Calculated properties

formula  space group  system  experiment  method  result
Ga24ReB7N32  No. 1  -  -  r2SCAN  density 6.02 g/cm³; energy above competing phases 268 meV/atom; cohesive energy 4.78 eV/atom
Ag2In2Te3S  No. 5  -  -  HSE06  calculated least direct gap 1.06 eV
LiY3Zn2(11-22) surface  No. 164  -  -  r2SCAN  surface energy 1.1 J/m2
NaCu4Cd8  No. 139  -  -  r2SCAN+rVV10  calculated band gap 0.0 eV
RhPd2  No. 164  -  -  r2SCAN  net magnetic moment 0.7 μB/atom
CrAl6  Cmcm  -  -  r2SCAN  bulk modulus 92 GPa
In24NbAs7O56  No. 5  -  -  HSE06  calculated band gap 2.6 eV
ZnIn2SnP4  No. 121  -  -  the study of doping limits (r2SCAN, against HSE06's band edges)  n-type doping limit below the conduction-band bottom 0.193 eV; p-type doping limit above the valence-band top 0.38 eV
Li2GeTeO6  R3  -  band gap 4.65 eV (powder, diffuse reflectance)  HSE06  calculated least direct gap 5.62 eV; calculated band gap with spin-orbit coupling 5.41 eV; density 4.93 g/cm³; energy above competing phases -21 meV/atom
Zr2RhCu  P21/m  -  -  r2SCAN  bulk modulus 143 GPa
Ni8GeSi7(110) surface  No. 2  spin polarization neglected  -  r2SCAN  surface energy 1.9 J/m2
Zn32Ta15VO72  No. 143  gap: HSE06  -  the Bethe-Salpeter equation (on r2SCAN's bands)  binding energy of the lowest singlet exciton by the Bethe-Salpeter equation 1.073 eV; height of the lowest singlet exciton above the lowest triplet 256.9 meV
Sb(SO4)F3  No. 19  -  -  HSE06+D3  formation energy -1.7 eV/atom
Hf3CN2  Immm  dilute Au solute  -  r2SCAN  heat of solution of Au 3.82 eV; heat of solution of Au at saturation 3.84 eV; change of volume by one atom of Au 5.4 Å³
Mg4V2O9  No. 165  -  -  DD-RSH-CAM  calculated excess of the least direct gap over the band gap by DD-RSH-CAM 0.00 eV
AgMg2InSe4  No. 31  -  -  r2SCAN  formation energy -1.0 eV/atom